* Sr2GaSi3 (P3m1): DFT (PBEsol) computed VBM–CBM gap 0.00 eV
* rhombohedral CaLa3N3O (R3m): r²SCAN+rVV10 computed VBM–CBM gap 1.28 eV
* valentinite (antimony sesquioxide), start: r²SCAN: GW (G0W0 from r²SCAN) computed VBM–CBM gap 3.50 eV; vs experiment: optical gap 3.32 eV (taking the transition as direct, at an unstated temperature, by diffuse reflectance, on a powder)
* NbIrSn (F-43m): DFT (r2SCAN) computed VBM–CBM gap 0.87 eV
* triclinic BiPS3Se (P-1): DD-r²SCANH with spin-orbit coupling computed VBM–CBM gap 2.43 eV
* trigonal ClI3Pb3Te (P-3m1): hybrid DFT (HSE06) computed VBM–CBM gap 1.82 eV
* trigonal AgH2NaS2 (P3m1): hybrid DFT (HSE06) computed VBM–CBM gap 2.13 eV
* orthorhombic Cs2CuI5Pd (Pmm2): hybrid DFT (HSE06) computed VBM–CBM gap 1.46 eV
* PbFCl-type calcium hydride chloride: hybrid DFT (HSE06) computed VBM–CBM gap 5.03 eV
* orthorhombic AgTeTl (Pnma): hybrid DFT (HSE06) computed VBM–CBM gap 1.11 eV
* Cs2Pb2Si4O11 (C2): DFT (r2SCAN) computed VBM–CBM gap 3.81 eV
* monoclinic AlTaO4 (aluminum orthotantalate) (C2/m): evGW0 computed VBM–CBM gap 7.10 eV
* orthorhombic Cl6O3W2 (Cmm2): r²SCAN+D4 computed VBM–CBM gap 2.15 eV
* monoclinic CsGeH3 (Cm): G0W0 with spin-orbit coupling computed VBM–CBM gap 4.88 eV
* rhombohedral BFHg3O3 (R3m): r²SCAN+rVV10 computed VBM–CBM gap 1.41 eV
* rhombohedral BiCl6CuNa2 (R3): hybrid DFT (HSE06) computed VBM–CBM gap 3.76 eV
* tetragonal CdGeLi2O4 (I-4): DFT (r2SCAN) computed VBM–CBM gap 2.98 eV
* trigonal ORb6Se2 (P-3m1): an optimally tuned hybrid with spin-orbit coupling computed VBM–CBM gap 3.58 eV
* orthorhombic LaPb (Pmmm): DFT (r2SCAN) computed VBM–CBM gap 0.00 eV
* hexagonal Au3CaCu2 (P6/mmm): DFT (r2SCAN) computed VBM–CBM gap 0.00 eV
* indium(II) telluride-I: hybrid DFT (HSE06) computed VBM–CBM gap 0.14 eV; vs experiment: band gap 0.22 eV (polycrystal, optical absorption)
* rhombohedral Be4Se5Zn (R3m): hybrid DFT (HSE06) computed VBM–CBM gap 3.40 eV
* tetragonal Pb2(CO3)Br2 (lead carbonate bromide) (P4/mbm): hybrid DFT (HSE06) computed VBM–CBM gap 3.72 eV
* tetragonal Li2CN2 (dilithium cyanamide) (I4/mmm): GW (G0W0 from r²SCAN) computed VBM–CBM gap 6.39 eV